DFT (PBEsol) predicts that LaZn [Pm-3m] has a bulk modulus of 53 GPa. DFT (PBEsol) predicts that alpha-MnTe [P63/mmc] (remark: not the ground state) has a density of states at the Fermi level of 0.632 states/eV per atom, a mean Fermi velocity of 4.106 10⁵ m/s, a spin polarisation near the Fermi level of 3.85 % and a largest spin moment on one atom of 3.865 μB. Experiment gives it an ordered moment of 4.8 μB (hexagonal NiAs type, for Mn, neutron diffraction). DFT (PBEsol) predicts that Mg4Ag3Au [Im-3m] (under biaxial strain of -0.75% in the (001) plane) (remark: doubtful: the k-mesh, or the interpolation on it, may be too coarse) has an energy relative to the unstrained cell of 0.840 meV/atom and a mean in-plane stress, positive in tension of -0.692 GPa. DFT (PBEsol) predicts that KNa2AgO2 [I4mm] has a density of 3.417 g/cm³, a mean distance to the nearest neighbour of 2.197 Å, a lattice constant a of 4.366 Å, a lattice constant c of 11.47 Å and a mean distance from the Ag site to its 2 nearest neighbours of 2.000 Å. DFT-LDA gives TiSi3C4 [P3m1] (-1.5% uniaxial strain parallel to [11-20]) a hole mass (harmonic mean over directions) of 0.575 m_e, an energy relative to the unstrained cell of 3.007 meV/atom and a uniaxial stress, positive in tension of -5.932 GPa. DFT (PBE) predicts that KLaNb2Se6 [P4/mmm] has a volume of 26.3 Å³/atom. SevenNet-l3i5 (machine-learned potential) gives Heusler YCu2In [Fm-3m] a volume of 18.4 Å³/atom. In the lab, it shows a volume of 17.98 Å³/atom (diffraction). SevenNet-l3i5 (machine-learned potential) gives RbLaSn2O6 [P4/mmm] a volume of 14.0 Å³/atom. PBE+U gives Li3Fe3MnO8 [R-3m] a lattice constant a of 5.934 Å and a lattice constant c of 14.68 Å. MACE-MPA-0 (machine-learned potential) predicts that SrGeN2 [P4/nmm] (remark: without LO-TO splitting) has a top optical phonon of 669 cm-1. DFT (PBEsol) predicts that CdTiO2Te [P4/mmm] has a density of 6.159 g/cm³, a mean distance to the nearest neighbour of 2.262 Å, a lattice constant a of 3.881 Å, a lattice constant c of 5.725 Å and a mean distance from the Te site to its 6 nearest neighbours of 2.784 Å. DFT (PBE) predicts that Y3InN4 [R-3m] has a calculated band gap of 0.94 eV. DFT (PBE) gives GeCO4 [F-43m] an energy of formation of -0.92 eV/atom. PET-OMat-S (machine-learned potential) predicts that Ga5AlP6 [P31m] has a volume of 20.9 Å³/atom. DFT (PBE) predicts that K3LiCr2O8 [P-3m1] (remark: without LO-TO splitting) has a top optical phonon of 959 cm-1. EAM (force field) predicts that FePt2Ni4 [R-3m] (under biaxial strain of -2.4% in the (0001) plane) has a volume of 11.6 Å³/atom. DFT (PBEsol) gives FeCo3Ni [R3m] a density of states within about 0.2 eV of the Fermi level of 1.192 states/eV per atom, a spin polarisation near the Fermi level of -62.48 % and a largest spin moment on one atom of 2.270 μB. DFT (PBE) predicts that Ti3Mo5CN7 [Cm] (+1.2% biaxial strain in the (010) plane) has a calculated band gap of 0.00 eV. rSCAN gives K5CuSe3 [P-62m] a mean electron mass of 0.29 m_e. DFT (PBE) predicts that NbIrAl2 [I-4m2] (remark: doubtful: it includes the strain energy of another functional's geometry) has an energy of formation of -0.46 eV/atom. DFT-LDA gives a 2D form of PbSe (uniaxial strain εyy = +0.5%, y in-plane and ⊥ shortest lattice vector) an ionization energy of 4.60 eV. SCAN predicts that Ta4PBr [P4mm] has a density of states within about 0.2 eV of the Fermi level of 0.617 states/eV per atom. DFT (PBEsol) gives Mn2RuPtAs2 [Pmn21] a calculated band gap of 0.00 eV. MACE-MPA-0+D3(BJ) (machine-learned potential) gives SnPtS4 [P-3m1] a lowest optical phonon at the zone centre (negative if imaginary) of 25.44 cm⁻¹. DFT (PBEsol) predicts that EuPb3 [P4/mmm] has a density of states within about 0.4 eV of the Fermi level of 1.055 states/eV per atom and a largest spin moment on one atom of 6.564 μB. DFT (PBEsol) predicts that Nb4CO3 [Pmmm] (in the Nb4CN3 lattice) has a mean distance to the nearest neighbour of 2.165 Å and a mean distance from the O site to its 6 nearest neighbours of 2.218 Å. MACE-MPA-0 (machine-learned potential) predicts that zinc-blende SiGe (+1% biaxial strain parallel to (001), zero out-of-plane strain) has a lowest optical phonon at the zone centre (negative if imaginary) of 303.2 cm⁻¹. DFT (PBE) gives CsNaCl2 [R-3m] an elastic constant C13 of 11.91 GPa, an elastic constant C33 of 30.59 GPa and an elastic constant C44 of 10.76 GPa. PBE+D3(BJ) predicts that ScSbSe2Te [R3m] has an elastic constant C33 of 68.28 GPa, an elastic constant C44 of 27.14 GPa and a Poisson's ratio (Hill average) of 0.238. DFT (PBE) gives Zr2Nb4C3N3 [P3m1] (under biaxial strain of +2.4% in the (10-10) plane) a lattice constant c of 16.76 Å, a density of 7.422 g/cm³, a mean distance to the nearest neighbour of 2.224 Å, a shortest distance from Zr to its first shell of neighbours of 2.242 Å, a longest distance from Zr to its first shell of neighbours of 2.404 Å and a strain normal to the (10-10) plane of -1.375 %. DFT (PBEsol) gives orthorhombic Ni2Si a density of 7.585 g/cm³, a mean distance to the nearest neighbour of 2.300 Å, a lattice constant a of 4.916 Å, a lattice constant b of 3.698 Å, a lattice constant c of 7.007 Å and a mean distance from the Ni site to its 13 nearest neighbours of 2.520 Å. When it is measured, the density is 7.23 g/cm³ (orthorhombic) and a = 7.061, b = 4.992, c = 3.741 Å (orthorhombic Co2Si-type, 300 K, Pbnm setting, powder x-ray diffraction, on the paper's own axes). r²SCAN+D3(BJ)-ATM predicts that InSc4N5 [I4/m] has a hole mass (harmonic mean over directions) of 0.460 m_e, a shear modulus (Hill average) of 149.5 GPa, a Young's modulus (Hill average) of 362.7 GPa, an elastic constant C11 of 393.0 GPa and an elastic constant C12 of 114.1 GPa.